Within PBEsol, the titanium niobium oxide TiNbO4 in #44 (remark: doubtful) is found to have a volume per atom of 18 Å3/atom.

the magnesium zinc oxide MgZnO2 in #160 was studied in PBEsol, where its volume per atom equals 12 Å3/atom.

Within LDA, ZrSnS4 in P2/m is found to have a volume per atom of 21 Å3/atom.

Within PBE+D3(BJ), Al3Ga3As5Sb in #8 is found to have a volume per atom of 24 Å3/atom.

Within MACE-MPA-0 (machine-learned potential), the niobium vanadium chromium nitride Nb4VCr2N7 in #12 is found to have a volume per atom of 10 Å3/atom.

Within PBEsol, the V-Ir compound VIr3 in #221 is found to have a volume per atom of 14 Å3/atom. Measurements on VIr3 (Pm-3m) find a volume of 13.85 Å³/atom (diffraction).

Within PBE, PtSr2TeO6 in #87 (+0.75% biaxial strain in the (100) plane) is found to have a volume per atom of 14 Å3/atom.

Within EAM (force field), CoAl4 in I4/m is found to have a volume per atom of 15 Å3/atom.